compound & space group & case & theory & remark & result & expt. \\
\hline
Cs₄PtNiH₄ & P4/mmm, tetragonal & - & DFT (PBE) & - & theoretical band-gap energy 0.45 eV & - \\
Sc$_2$MnRh$_5$C$_2$ & P4/mbm, tetragonal & - & DFT (PBE) & - & net magnetization 0.44 μ_B/atom & - \\
L10 NiCu & - & under biaxial strain of -1.6% in the (001) plane & PET-OMat-S (machine-learned potential) & without LO-TO splitting & top zone-centre optical mode 281 cm-1 & - \\
Li2O & Fm-3m & +1.2% biaxial strain in the (110) plane & PBE+D3 & - & lowest zone-centre optic mode frequency (negative when imaginary) 409.6 cm-1 & - \\
2H-CuInO2 & P63/mmc & +3.6% shear strain between [11-20] and [0001] & vdW-DF-cx & - & strain energy per atom 0.680 meV atom⁻¹; shear stress 0.437 GPa & - \\
In$_2$TeS & R$\bar{3}$m, rhombohedral & - & PET-OMAD-S (machine-learned potential) & - & volume 25.4 Å³/atom & - \\
RuCo3Si4 & R3 & +1% biaxial strain in the (0001) plane & DFT (PBEsol) & - & net magnetization 0.10 μ_B/atom & - \\
rutile SnO$_2$ & - & - & CHGNet 0.3.0+D3(BJ) (machine-learned potential) & - & volume 12.4 Å³/atom & volume 11.91 Å³/atom (diffraction) \\
Al$_4$Se$_3$S & P3m1, trigonal & - & HSE06@PBE & - & theoretical band-gap energy 1.95 eV & - \\
SiSn & Pmma, orthorhombic & - & DFT (PBE) & - & Voigt–Reuss–Hill shear modulus 33.23 GPa; Young's modulus E in the Hill approximation 82.39 GPa; Poisson's ratio from the Hill-averaged bulk and shear moduli 0.240; Vickers hardness H$_V$ from an empirical formula 5.017 GPa; polycrystalline longitudinal sound velocity 4.712 km/s; polycrystalline transverse sound velocity 2.757 km/s & - \\
TiTaRe$_2$ & Pmmm, orthorhombic & - & DFT (PBE) & - & N(E) within ~0.2 eV of E$_F$ 0.507 states/eV per atom; mean Fermi speed 5.900 10⁵ m/s & - \\
B11 TiCu & - & - & rSCAN & - & N(E) within ~0.2 eV of E$_F$ 0.568 states/eV per atom; mean Fermi speed 4.065 10⁵ m/s & - \\